Q: What does r2SCAN meta-GGA give for Sr$_2$Y$_2$Se$_5$ (space group Pbam, #55)?
A: The net magnetic moment is 0.00 μB per atom.

Task: estimate the r2SCAN meta-GGA result for Ca2CuTeO6 (space group #14).
Answer: largest atomic moment 0.69 μB, magnetisation 0.00 T and lead of parallel spins over the best other order -4 meV per magnetic atom

Q: What does r2SCAN0 give for rock-salt LiCl (space group Fm$\bar{3}$m, #225)?
A: The computed least direct gap is 9.11 eV, the density is 2.13 g/cm³ and the energy above competing phases is -2072 meV/atom.
In experiments on LiCl (Fm-3m), the band gap is 9.4 eV and the density is 2040 kg/m³.

Task: estimate the r2SCAN+rVV10 result for ZrSnS$_4$ (space group P6$_3$/mmc, #194).
Answer: density 4.12 g/cm³, energy above competing phases 160 meV/atom and cohesive energy 4.62 eV/atom